DFT results

compound & symmetry & case & theory & remark & result & observed \\
\hline
HfS8Sn2Ti & C2/m & - & r²SCAN & - & formation energy per atom -1.02 eV atom⁻¹ & - \\
CdO2Sn & P4mm & under 2 GPa & r2SCAN+D3(BJ) & - & lowest zone-center optical phonon frequency (negative if imaginary) 115.2 cm^-1 & - \\
Co9MoTaTi & P4mm & - & EAM (force field) & - & lowest zone-center optical phonon frequency (negative if imaginary) 88.66 cm^-1 & - \\
silver indium oxide (AgInO2) & P4mm & - & PBE+D3 & doubtful: it includes the strain energy of another functional's geometry & formation energy per atom -0.56 eV atom⁻¹ & - \\
Ge2N8Si3Sn & Pm & - & HSE06@PBE & - & theoretical minimum direct energy gap 4.026 eV & - \\
Mg3MnO4 & Pm-3m & +2% biaxial strain parallel to (001), zero out-of-plane strain & PET-OMat-S (machine-learned potential) & - & E_strained − E_unstrained 8.085 meV atom⁻¹; average in-plane stress (σ_xx + σ_yy)/2 (tensile > 0) 5.983 GPa & - \\
KNaH2 & P4/mmm & +4.5% shear strain between [110] and [001] & LDA & - & nearest-neighbor distance averaged over all atoms 2.576 Å; shortest center-to-vertex distance in the Na coordination polyhedron 2.576 Å; first-shell Na bond distance (max.) 2.579 Å & - \\
GeMoSi3W & Amm2 & - & GGA-PBE & - & mean atomic volume 14.1 A^3/atom & - \\
cubic barium zirconium oxide & - & initial symmetry R3m & GGA-PBE & - & energy relative to the Pm-3m phase 0.13 meV atom⁻¹; VRH Poisson's ratio 0.245; longitudinal wave speed c_L in a polycrystal 6.708 km s⁻¹; isotropic aggregate V_S 3.899 km s⁻¹; elastic Debye temperature θ_D 519.2 K & Poisson's ratio 0.31, Debye temperature 544 K (from elastic constants, ultrasonic pulse echo) \\
Al16Hf3Sr3 & C2/m & -1% biaxial strain parallel to (001) & GGA-PBE & - & theoretical band gap 0.00 eV & - \\
MgNi3Ir4O12 & Im-3 & - & PBE+U & - & unit-cell edge length a 7.554 Å & - \\
GeMo2O2 & - & two-dimensional crystal & GGA-PBE & - & theoretical band gap 0.00 eV & - \\
BiPbSbTe4 & I-4m2 & - & GGA-PBEsol & - & formation energy per atom -0.09 eV atom⁻¹ & - \\
Sn2PNCl2 & - & sheet & r2SCAN+SOC & doubtful & electron affinity χ 5.00 eV & - \\
BiNaO6Sn2 & P4mm & at the lattice parameters of NaBiTi2O6 & GGA-PBE & - & lowest zone-center optical phonon frequency (negative if imaginary) -76.29 cm^-1; one-third of the trace of the high-frequency dielectric tensor 4.798; zero-frequency electronic refractive index (directional average) 2.191; birefringence n_∥ − n_⊥ relative to the optic axis -0.043 & - \\
Ca3Mn2O5 & Immm & - & PBE+U & - & mean atomic volume 13.2 A^3/atom & - \\
GaIn2P3 & I-4m2 & -3% biaxial strain parallel to (001), zero out-of-plane strain & SevenNet-0 (machine-learned potential) & - & lowest zone-center optical phonon frequency (negative if imaginary) 55.21 cm^-1 & - \\
NbSi4Ti & Amm2 & -1.5% biaxial strain parallel to (001) & MACE-MPA-0 (machine-learned potential) & - & E_strained − E_unstrained 7.583 meV atom⁻¹; average in-plane stress (σ_xx + σ_yy)/2 (tensile > 0) -5.612 GPa & - \\
gallium mononitride (GaN) & - & uniaxial [1-100] strain of -1% & GGA-PBE & - & E_strained − E_unstrained 1.056 meV atom⁻¹; uniaxial normal stress (compression negative) -2.777 GPa & - \\
Al5As3P2 & R3m & - & GFN1-xTB (tight binding) & - & B_0 69 GPa & - \\
HfO8Si3 & P3m1 & - & GGA-PBEsol & - & ρ 2.732 g cm⁻³; nearest-neighbor distance averaged over all atoms 1.638 Å; unit-cell edge length a 5.439 Å; c-axis length 9.269 Å; average distance from the Hf site to its 4 nearest neighbors 1.904 Å & - \\
zirconium disulphide (ZrS2) & - & two-dimensional crystal, -0.75% equibiaxial in-plane strain & r²SCAN & without LO-TO splitting & highest Γ-point phonon frequency 354 cm^-1 & - \\
Li2Na2SSe & R3m & - & LDA & - & formation energy per atom -1.26 eV atom⁻¹ & - \\
Al3IrNiRh & P4mm & - & r²SCAN & - & mean atomic volume 12.8 A^3/atom & - \\